Computed values

orthorhombic Li6Fe2O7 [P2_12_12]
functional: r²SCAN+U
max. atomic moment: 3.08 μB
magnetization: 0.00 T
energetic preference for ferromagnetism over the lowest-lying alternative ordering: -61 meV per magnetic atom

ThNbC2 [Pnma]
functional: r²SCAN+rVV10
theoretical VBM–CBM gap: 0.00 eV

tetragonal CsRb(SH)2 [I4/m]
functional: full matrix elements in PBEsol, on HSE06's bands
electron mobility μe (full matrix elements): 41 cm²/(V s)

orthorhombic LiH2PO4 [Pna2_1]
functional: r²SCAN+rVV10
cell volume per atom: 9.9 Å3/atom
experiment: volume = 10.29 Å³/atom (diffraction)